{"compound": "CaMn2Ge2", "space_group": "I4/mmm", "system": "double counting: fixed, kelvin: 600", "method": "PBEsol+DMFT at 600 K with a fixed double counting", "percentage of magnetic-ion-derived states at the poorer edge of the DMFT gap Eg, reported as 0 if Eg is zero or set by a wide band [%]": 0.0}
{"compound": "GdOF", "space_group": "P6_3/m", "method": "DFT-r2SCAN", "remark": "the magnetic order is undecided", "maximum local magnetic moment [Bohr magnetons]": 6.81, "volume magnetization μ0M [T]": 0.00, "energy gain of the FM state over the most stable alternative spin configuration [meV per magnetic atom]": -1}
{"compound": "PdPtI4", "space_group": "P-1", "method": "optB86b-vdW", "atomic volume [Å³ per atom]": 32.3}
{"compound": "CoV2O5F2", "space_group": "C2/c", "method": "r²SCAN+U", "atomic volume [Å³ per atom]": 12.8}
{"compound": "Y2Fe2Ga2C", "space_group": "C2/m", "method": "DFT-r2SCAN", "calculated density [g/cc]": 6.21, "E_hull (compound itself excluded from the hull) [meV per atom]": 21, "cohesion energy [eV per atom]": 4.87, "electronic density of states at the Fermi level N(EF) [per eV per atom]": 0.56}
{"compound": "YbBeO2", "space_group": "P2_1/c", "method": "DFT-r2SCAN", "calculated density [g/cc]": 7.77, "E_hull (compound itself excluded from the hull) [meV per atom]": 159, "cohesion energy [eV per atom]": 5.79}
{"compound": "AuTeBr8", "space_group": "P-1", "system": "compare: elements", "method": "DFT-PBE", "DFT-PBE atomic volume [Å³ per atom]": 42.99, "GGA-PBE formation energy E_form [eV per atom]": -0.267, "expt.": "volume 33.77 Å³/atom (diffraction)"}
{"compound": "Y3Tl5", "space_group": "Cmcm", "method": "DFT-r2SCAN", "magnetic moment per atom [Bohr magnetons per atom]": 0.00}
{"compound": "Zn4BeTe5", "space_group": "I-4", "method": "r²SCAN+rVV10", "calculated density [g/cc]": 5.62, "E_hull (compound itself excluded from the hull) [meV per atom]": 4, "cohesion energy [eV per atom]": 2.83}
{"compound": "Li2SiTeO6", "space_group": "R3", "method": "DFT-r2SCAN", "r2SCAN-calculated ε_inf": 3.20}
{"compound": "SbNS2F6", "space_group": "C2/m", "method": "DFT-HSE06", "theoretical band-gap energy [eV]": 3.07}
{"compound": "CSCl6", "space_group": "P-1", "method": "r²SCAN+D4", "calculated density [g/cc]": 2.18, "E_hull (compound itself excluded from the hull) [meV per atom]": 102}
{"compound": "K2LiPS4", "space_group": "P-42m", "method": "DFT-HSE06", "heat of formation [eV per atom]": -1.07}
{"compound": "Hf2Pd2Zn", "space_group": "P4/mbm", "method": "DFT-PBE", "calculated density [g/cc]": 11.42, "E_hull (compound itself excluded from the hull) [meV per atom]": 56, "cohesion energy [eV per atom]": 4.79, "electronic density of states at the Fermi level N(EF) [per eV per atom]": 0.79}
{"compound": "Li3AuS2", "space_group": "Ibam", "method": "DFT-r2SCAN", "calculated density [g/cc]": 4.56, "E_hull (compound itself excluded from the hull) [meV per atom]": -6, "cohesion energy [eV per atom]": 3.52}
{"compound": "SrCrO2", "space_group": "Cmcm", "method": "r²SCAN+U", "maximum local magnetic moment [Bohr magnetons]": 2.67, "volume magnetization μ0M [T]": 0.00, "energy gain of the FM state over the most stable alternative spin configuration [meV per magnetic atom]": -406}
{"compound": "Sr2CuRuO6", "space_group": "R-3", "method": "DFT-r2SCAN", "atomic volume [Å³ per atom]": 11.9}
{"compound": "Tl2MoBr4", "space_group": "P4/mmm", "method": "r²SCAN+U", "atomic volume [Å³ per atom]": 35.9}
{"compound": "La2Lu4O9", "space_group": "C2/m", "method": "DFT-HSE06", "theoretical smallest direct gap [eV]": 5.42}
{"compound": "BiInSe3", "space_group": "R3m", "method": "r²SCAN+rVV10", "heat of formation [eV per atom]": -0.55}
{"compound": "ordered Hg0.5Cd0.5Te", "space_group": "I-42d", "method": "r²SCAN+rVV10", "heat of formation [eV per atom]": -0.33}
{"compound": "brannerite-type UTi2O6", "method": "DFT-PBE", "magnetic moment per atom [Bohr magnetons per atom]": 0.22}
{"compound": "Ca2PdSb", "space_group": "Fm-3m", "method": "r²SCAN+rVV10", "heat of formation [eV per atom]": -0.86}
{"compound": "2H-BaCoO3", "space_group": "P6_3/mmc", "system": "u: 11.0, double counting: following, kelvin: 600", "method": "PBEsol+DMFT at 600 K with U = 11 eV", "percentage of magnetic-ion-derived states at the poorer edge of the DMFT gap Eg, reported as 0 if Eg is zero or set by a wide band [%]": 0.0}